Simulation summary

HSE06+D3 run on OsCl₄ (osmium tetrachloride) (space group Cmmm, #65), ε_biax = -1% in the (001) plane finished: calculated band gap = 2.08 eV
r2SCAN run on MnCo₅Ga₆ (space group Immm, #71) finished: density of states within about 0.4 eV of the Fermi level = 0.454 states/eV per atom, spin polarisation near the Fermi level = 1.36 %, largest spin moment on one atom = 3.391 μB
LDA run on C₄Te₆ (space group P2₁/c, #14) finished: electron effective mass = 0.54 m_e
r2SCAN run on Ce₂Ag₂O₂TeS (space group Imma, #74) finished: magnetic moment = 0.25 μB/atom
rVV10 run on C7H11NO5 (space group P-1), +1% uniaxial strain along [010] finished: energy relative to the unstrained cell = 0.023 meV/atom, uniaxial stress, positive in tension = 0.136 GPa
PBEsol run on Co₄AsP₃O₄ (space group Cm, #8) finished: electron effective mass = 0.87 m_e
HISS run on Lu₂Cu₂SrPbS₆ (space group Amm2, #38), +1.5% uniaxial deformation along [100], cell otherwise fixed finished: electron effective mass = 0.61 m_e
BEEF-vdW run on Pd₃NiSn₂Sb₆ (space group R-3, #148), in the Pd₃AuSn₂Sb₆ lattice finished: density of states within about 0.4 eV of the Fermi level = 0.489 states/eV per atom
HSE06 run on UPdSb (space group P63/mmc) finished: magnetic moment = 0.95 μB/atom
PET-OMat-S (machine-learned potential) run on Lu₄ScAl₅ (space group P4/mmm, #123) finished: lowest optical phonon at the zone centre (negative if imaginary) = 54.80 cm⁻¹
PBEsol run on Cd₂HgS₂Se (space group Imm2, #44) finished: bulk modulus = 58 GPa
HSE06 run on A15 V₃Ge (space group Pm-3n, #223) finished: density of states within about 0.2 eV of the Fermi level = 0.997 states/eV per atom
PET-OMat-S (machine-learned potential) run on Ni₃CuInBi (space group P3m1, #156) finished: elastic constant C11 = 136.6 GPa, elastic constant C12 = 121.2 GPa, elastic constant C13 = 86.86 GPa, elastic constant C33 = 155.5 GPa, elastic constant C44 = -3.52 GPa
PBEsol run on pyrite-type lead dioxide (space group Pa-3, #205) finished: volume = 12.9 Å³/atom [experiment: PbO2 (P42/mnm): volume = 13.87 Å³/atom (diffraction)]
WC run on PdPtNi₄B₂ (space group Amm2, #38), ε_biax = -0.8% in the (001) plane finished: density of states within about 0.2 eV of the Fermi level = 0.652 states/eV per atom
GW (G0W0@HSE06) run on CH3SiNO (space group Pnma), at 2 GPa finished: calculated smallest direct gap = 9.087 eV